Calculated properties

Within r2SCAN, Pa2PbO6 (I4/mmm) is found to have a formation energy per atom of -3.30 eV per atom. C11O20S2 (Pc) was studied in r²SCAN+rVV10, where its formation energy per atom equals -1.22 eV per atom. Within r²SCAN+rVV10, Ag2HfI2Cl4 (P2/c) is found to have a formation energy per atom of -1.31 eV per atom. Within r²SCAN+rVV10, Ba16OTe15 (Im-3m) is found to have a formation energy per atom of -2.10 eV per atom. Zr2Hf2SrLi6N8 (R-3m) was studied in r2SCAN, where its formation energy per atom equals -1.39 eV per atom. TiGe2 (Cmcm) was studied in r2SCAN, where its formation energy per atom equals -0.41 eV per atom. Within r²SCAN+rVV10, CsTaW6S14 (P-6) is found to have a formation energy per atom of -1.02 eV per atom. chromium tetraboride (Pnnm) was studied in revTPSS, where its formation energy per atom equals -0.33 eV per atom. LiB4 (I41/amd) was studied in r2SCAN, where its formation energy per atom equals 0.03 eV per atom. KB4N4 (P-6m2) was studied in r²SCAN+rVV10, where its formation energy per atom equals -1.20 eV per atom. Within r²SCAN+rVV10, Y2SrTe4 (I-42d) is found to have a formation energy per atom of -1.72 eV per atom. Within r2SCAN, BeNiTi47Ge47 (Pm) is found to have a formation energy per atom of -0.60 eV per atom. Within HSE06+D3, Pb2MoO5 (Cc) is found to have a formation energy per atom of -1.52 eV per atom. Measurements on Pb2MoO5 (C2/m) find a formation enthalpy of -1274 kJ/mol (298.15 K, solution calorimetry). Within r2SCAN, GaTiO3F (P4/m) is found to have a formation energy per atom of -2.85 eV per atom. Within r2SCAN, Mo3OTe3 (R-3) is found to have a formation energy per atom of -0.52 eV per atom. Nb3TiSiS4 (I4/mcm) was studied in r2SCAN, where its formation energy per atom equals -1.08 eV per atom.